Computed values

DFT-PBE run on CrFeCN (space group P3m1), -0.8% biaxial strain in the (0001) plane finished: volume = 9.6 Å^3/atom
DFT (r2SCAN) run on TiAl2 (space group Cmmm, no. 65) finished: volume = 15.7 Å^3/atom [measured: volume 16.09 Å³/atom (diffraction)]
DFT-PBE run on Ba2TiSnO6 (space group Pmm2, no. 25), ε_biax = +2.4% in the (100) plane finished: volume = 14.5 Å^3/atom
SevenNet-l3i5 (machine-learned potential) run on RuCo3NiSi10 (space group Imm2, no. 44), ε_biax = +3% in the (001) plane (remark: doubtful: it relaxed to a cell whose proportions differ from the given one's by over 8%) finished: volume = 13.4 Å^3/atom
DFT-PBE run on Al2CS (space group R-3m, no. 166), -0.5% [1-100] uniaxial strain finished: volume = 12.2 Å^3/atom
PET-MAD-S 1.6 (machine-learned potential) run on GaSb (space group Immm, no. 71) finished: volume = 23.3 Å^3/atom
DFT-PBE run on Tm5Cr21B4 (space group P6/mmm, no. 191) finished: volume = 13.5 Å^3/atom
GFN1-xTB (tight binding) run on ordered AlP0.5As0.25Sb0.25 (space group R3m, no. 160) finished: volume = 22.2 Å^3/atom